Computed values

trigonal Ti3V2S2Se8 (P3m1) was studied in DFT-LDA, where its electronic density of states near the Fermi level (within about 0.4 eV) equals 0.514 states/eV per atom, its spin polarisation in the vicinity of the Fermi level equals 8.59 % and its maximum local spin moment equals 0.690 μ_B.
Within PBE+D3(BJ), hexagonal ordered W0.5Mo0.5Se2 (P-6m2) ((0001) plane strained biaxially by +3.6%, remaining dimensions unchanged) (remark: without LO-TO splitting) is found to have a highest-frequency Γ mode without LO–TO splitting of 336 cm-1.
Within DFT (PBEsol), trigonal ordered Cd0.5Zn0.5S (P3m1) (P3m1 ordered phase, 12% dissimilar pairs) is found to have a heat of formation of -0.69 eV atom⁻¹.
Within DFT (r2SCAN), cubic tellurium (Te) (Pm-3m) (at 4 GPa) is found to have a volume per atom of 30.4 Å³ per atom. In experiments on Te (P3221) at ambient pressure, the volume is 33.77 Å³/atom (diffraction).